First-principles data

## K₃Mo₂O₇I [P6₃/mmc]
RPBE results
remark: doubtful
electron effective mass m*: 4.12 m_e

## ordered MoSe₀.₅Te₁.₅ [P3m1], +1.2% biaxial strain parallel to (0001)
LDA results
remark: doubtful
electron effective mass m*: 0.83 m_e

## SnZnO₂ [P4mm]
rev-vdW-DF2 results
electron effective mass m*: 0.34 m_e

## wurtzite ZnS [P63mc], -1.5% uniaxial strain along [1-100]
GLLB-SC results
electron effective mass m*: 0.20 m_e
experiment: unstrained ZnS (P63mc): electron mass = 0.28 m_e (experimental value quoted from Madelung's 1992 compilation)

## ordered W₀.₇₅Mo₀.₂₅SSe [Pm], -1.5% [010] uniaxial strain
LDA results
remark: doubtful
electron effective mass m*: 0.59 m_e

## NaAuC2N2 [R-3], +1% biaxial strain in the (0001) plane
r²SCAN results
electron effective mass m*: 0.28 m_e

## CdInAlSe₄, nanosheet, at the lattice parameters of CdInAlS₄
TPSS results
electron effective mass m*: 0.18 m_e

## ordered Sn₀.₂₅Si₀.₇₅O₂ [C2/m], +1% biaxial (100) strain at constant perpendicular cell length
WC results
electron effective mass m*: 0.36 m_e

## Li5Cl4Br [I4/mmm]
PW91 results
electron effective mass m*: 0.45 m_e

## InGaO₃ [P6₃/mmc], -1.6% biaxial strain parallel to (0001)
GGA-PBE results
electron effective mass m*: 0.19 m_e

## ordered Hf₀.₂₅Zr₀.₅Ti₀.₂₅O₂ [I4̄2m], +3% strain along [100], no Poisson relaxation
GGA-PBEsol results
electron effective mass m*: 2.75 m_e

## delafossite LuAgO₂
r²SCAN results
electron effective mass m*: 0.52 m_e

## LiBiHf₂O₆ [R3]
GGA-PBEsol results
electron effective mass m*: 0.62 m_e

## Cs2Ag2TiS4 [P42/mcm]
r²SCAN results
electron effective mass m*: 0.83 m_e

## silicon dioxide [C2/c]
PBE+D3 results
electron effective mass m*: 0.53 m_e
experiment: SiO2 (amorphous): electron mass = 0.5 m_e (film, tunnelling effective mass, thermally grown thin oxide, Fowler-Nordheim tunnelling)

## lithium metagermanate [Cmc2₁]
LDA results
electron effective mass m*: 0.52 m_e

## cubic cesium tin tribromide [Pm3̄m], +2% [110] uniaxial strain
WC results
electron effective mass m*: 0.13 m_e

## cubic LAO [Pm3̄m], +1% biaxial strain parallel to (001)
LAK results
electron effective mass m*: 0.55 m_e

## In2Al3As4Sb [Cm], on the lattice of Ga2Al3As4Sb
LDA results
electron effective mass m*: 0.08 m_e

## cesium magnesium iodide [P6₃/mmc], at the lattice parameters of CsMnI₃
r²SCAN results
remark: doubtful
electron effective mass m*: 0.57 m_e

## ordered Sn₀.₅Ge₂.₅N₄ [R3̄m], +1% [11̄00] uniaxial strain
GGA-PBEsol results
electron effective mass m*: 0.14 m_e

## gallium orthophosphate [I4̄]
GGA-PBE results
electron effective mass m*: 0.56 m_e

## ordered Mg₀.₅Cd₀.₂₅Zn₀.₂₅O [P3m1]
GGA-PBEsol results
electron effective mass m*: 0.23 m_e

## ordered In₂Si₀.₅Ge₁.₅O₇ [R3̄m], -2% [11̄00] uniaxial strain
GGA-PBE results
electron effective mass m*: 0.20 m_e